Crystal & Symmetry & Case & experiment & Method & Result \\
\hline
MnFeF5 & No. 51 & - & - & r2SCAN+U & cell volume per atom 13.3 Å^3/atom \\
GaTi2SiN5 & No. 141 & - & - & r2SCAN & net spin moment 0.00 μB/atom \\
NaFeS2 & No. 122 & - & - & r2SCAN & mass density 2.60 g/cc; ΔE vs. competing phases -1 meV/atom; cohesive energy (E_coh) 3.82 eV atom⁻¹ \\
Ba3SiSe5 & No. 140 & - & Ba3SiSe5 (orthorhombic, Pnma): band gap = 2.58 eV & SCAN & calculated E_g 2.05 eV \\
hexagonal Pd2Ge & - & - & - & r2SCAN & ΔH_f -0.52 eV atom⁻¹ \\
AuInHfO5 & No. 90 & - & - & r2SCAN+rVV10 & calculated E_g (direct) 1.09 eV \\
Sc2VN3 & No. 71 & - & - & r2SCAN & cell volume per atom 10.5 Å^3/atom \\
divanadium pentoxide (V2O5) & No. 12 & element: O & - & r2SCAN & average O 1s screening shift 1.02 eV \\
Ga2V3S6 & No. 147 & nonmagnetic calculation & - & r2SCAN+rVV10 & ΔH_f -0.72 eV atom⁻¹ \\
TiTaFe6 & No. 166 & - & - & r2SCAN & largest local moment 2.67 μ_B; saturation magnetization 1.32 T; absolute spin polarisation at the Fermi level 18 % \\
hafnium(III) nitride (HfN) & No. 194 & - & HfN (Fm-3m): volume = 11.53 Å³/atom (diffraction) & r2SCAN & cell volume per atom 11.6 Å^3/atom \\
Nb3Fe3C & No. 227 & - & - & PBEsol & K_0 263 GPa \\
In2WN4 & No. 148 & - & - & r2SCAN & cell volume per atom 16.7 Å^3/atom \\
Y2W2O7 & No. 12 & - & - & r2SCAN+U & modulus of elasticity in shear 96 GPa; elastic modulus 246 GPa \\
Cu15Fe3Sc16AlTiO38N & No. 8 & - & - & r2SCAN+U & mass density 4.57 g/cc; ΔE vs. competing phases 48 meV/atom \\
In2RuO5 & No. 12 & - & - & r2SCAN & mass density 6.98 g/cc; ΔE vs. competing phases 71 meV/atom; cohesive energy (E_coh) 4.70 eV atom⁻¹ \\
RbTiTe2 & No. 166 & double counting: fixed, bands: r2scan, kelvin: 600 & - & r2SCAN+DMFT at 600 K with no U on the anions and a fixed double counting, paramagnetic & gap in the paramagnetic DMFT spectral function 0.0 eV; largest long-lived local moment of the paramagnet along a single axis from dynamical mean-field theory 0.81 μ_B \\
CuZn2MnInO5 & R3m & - & - & r2SCAN+U & largest local moment 3.99 μ_B; lowest energy among non-FM spin configurations, referenced to FM -114 meV per magnetic atom \\
RuWO4N & No. 2 & - & - & r2SCAN+rVV10 & net spin moment 0.00 μB/atom \\
CoMn2O5(OH) & No. 31 & - & - & HSE06 & calculated E_g (direct) 2.69 eV \\
SrY2NiO5 & No. 63 & - & - & r2SCAN+U & ΔH_f -3.07 eV atom⁻¹ \\
V6IrSi & Pm-3 & - & - & r2SCAN & net spin moment 0.00 μB/atom \\
Rb2N2Cl & No. 47 & - & - & r2SCAN & ΔH_f -0.96 eV atom⁻¹ \\
VN2O7 & No. 1 & - & - & r2SCAN+U+rVV10 & ΔH_f -0.93 eV atom⁻¹ \\